Simulation summary

| Crystal | Symmetry | Case | measured | Functional | Remark | Result |
|---|---|---|---|---|---|---|
| LiBiI4 (lithium bismuth iodide) | No. 74 | under biaxial strain of -0.5% in the (001) plane | - | GGA-PBE | - | energy relative to the unstrained cell 0.131 meV/atom; mean in-plane stress, positive in tension -0.087 GPa |
| In3AlN4 | Pm | -2.25% uniaxial strain along [010], other dimensions held | - | GGA-PBE | - | energy relative to the unstrained cell 5.734 meV/atom; uniaxial stress, positive in tension -5.319 GPa |
| Y2Bi2NCl | No. 156 | - | - | r2SCAN+rVV10 | - | volume 24.5 Å³ per atom |
| intermetallic Mg2AgCd | No. 225 | ε_[111] = -2%, uniaxial | - | GGA-PBEsol | - | density of states within about 0.2 eV of the Fermi level 0.274 states/eV per atom; mean Fermi velocity 12.54 10⁵ m/s; energy relative to the unstrained cell 3.129 meV/atom; uniaxial stress, positive in tension -2.695 GPa |
| intermetallic Zr2AgNi | No. 123 | - | - | GGA-PBEsol | - | density 8.339 g/cm³; mean distance to the nearest neighbour 2.787 Å; lattice constant a 2.965 Å; lattice constant c 7.905 Å; mean distance from the Ag site to its 14 nearest neighbours 3.151 Å |
| intermetallic RuCuGa4 | No. 47 | - | - | r²SCAN | - | calculated band gap 0.00 eV |
| YLuO3 (yttrium lutetium oxide) | No. 167 | - | - | r²SCAN | - | electron effective mass 0.49 electron masses |
| cinnabar mercury(II) telluride | - | under biaxial strain of +2% in the (0001) plane | unstrained HgTe (F-43m): band gap 0 eV (a semimetal, at an unstated temperature) | GGA-PBE | - | calculated smallest direct gap 0.872 eV |
| GeTe (germanium(II) telluride) | No. 216 | - | - | GGA-PBEsol | - | energy relative to the rocksalt structure 339.7 meV/atom |
| Ag3AuV2O6 | Pc | - | - | PBE+U | - | lattice constant a 5.378 Å; lattice constant b 6.310 Å; lattice constant c 10.62 Å; β of the conventional cell 113.2 ° |
| BAlSb2 | No. 160 | under biaxial strain of +0.5% in the (0001) plane | - | MACE-MPA-0 (machine-learned potential) | - | energy relative to the unstrained cell 0.309 meV/atom; mean in-plane stress, positive in tension 0.415 GPa |
| Sn3GeO8 | P2 | - | - | revPBE | doubtful | hole mass (harmonic mean over directions) 2.522 m_e |
| CoRu2Si6 (cobalt ruthenium silicide) | No. 71 | - | - | GGA-PBEsol | - | density of states within about 0.2 eV of the Fermi level 0.321 states/eV per atom |
| Hf7CN6 | No. 166 | - | - | vdW-DF | - | density of states within about 0.4 eV of the Fermi level 0.284 states/eV per atom |
| intermetallic YGa2 | No. 191 | ε_[0001] = -3%, uniaxial | - | GGA-PBEsol | doubtful: two programs disagree under PBEsol | energy relative to the unstrained cell 4.343 meV/atom; uniaxial stress, positive in tension -1.522 GPa |
| InAl3Sb2As2 | No. 38 | same cell size and shape as GaAl3Sb2As2 | - | r2SCAN+D3(BJ) | - | bulk modulus 78 GPa |
| Nb3CS2 | No. 164 | pressurized to 12 GPa | - | GGA-PBEsol | - | density of states within about 0.4 eV of the Fermi level 0.652 states/eV per atom |
| intermetallic SnPb3 | No. 225 | - | - | PET-OMat-S (machine-learned potential) | - | formation energy 0.04 eV per atom |
| FeCoPdNi | Pmmm | +2.4% shear strain between [001] and [100] | - | GGA-PBEsol | - | calculated band gap 0.00 eV |
| GaAl3O6 | R-3 | - | GaAl3O6 (alloy, R-3c): band gap 7.88 eV (film, XPS energy-loss onset) | GW (G0W0@PBE) | - | calculated band gap 7.30 eV |
| cubic perovskite lead titanium oxide | - | - | PbTiO3 (tetragonal perovskite, P4mm): Poisson's ratio 0.2; PbTiO3 (P4mm): Debye temperature 337 K (polycrystal, calorimetric, specific heat) | GGA-PBE | - | Poisson's ratio (Hill average) 0.277; longitudinal speed of sound in a polycrystal 6.056 km/s; transverse speed of sound in a polycrystal 3.362 km/s; elastic Debye temperature 480.4 K |
| zinc-blende copper monochloride | No. 216 | - | - | r²SCAN | doubtful: it includes the strain energy of another functional's geometry | energy relative to the wurtzite structure -0.66 meV/atom |
| Ag (metallic silver) | - | - | - | DFT-LDA | - | mean Fermi velocity 14.30 10⁵ m/s |
| Cd2In3GaO8 | R-3m | - | - | MACE-MPA-0 (machine-learned potential) | - | lowest optical phonon at the zone centre (negative if imaginary) 82.59 cm⁻¹ |
| Hg2SeTe | No. 156 | - | - | GGA-PBE | - | volume 33.9 Å³ per atom |
| Fe6ZnSi | P2/m | - | - | GGA-PBE | - | lattice constant a 2.518 Å; lattice constant b 7.744 Å; lattice constant c 4.971 Å; density 7.543 g/cm³; mean distance to the nearest neighbour 2.439 Å; β of the conventional cell 103.3 ° |
| InAlN2 (indium aluminum nitride) | No. 187 | - | - | LAK | - | volume 12.9 Å³ per atom |
| ReMo3S8 (rhenium molybdenum sulfide) | No. 187 | - | - | DFT-LDA | - | magnetic moment 0.00 μB per atom |
| SnSi3Ge4 | No. 121 | - | - | SevenNet-0 (machine-learned potential) | without LO-TO splitting | highest zone-center phonon 335 cm⁻¹ |
| Y2ScAlO6 (yttrium scandium aluminum oxide) | No. 187 | - | - | r²SCAN | - | elastic constant C13 128.9 GPa; elastic constant C33 261.5 GPa; elastic constant C44 105.9 GPa |
| LiZn | Pm-3m | - | - | r²SCAN | - | density of states within about 0.2 eV of the Fermi level 0.284 states/eV per atom; mean Fermi velocity 11.80 10⁵ m/s |
| Si8CGe7 | No. 5 | under biaxial strain of +1.5% in the (001) plane | - | AM05 | doubtful: the gap is so narrow that the bands may be inverted | electron effective mass 0.29 electron masses |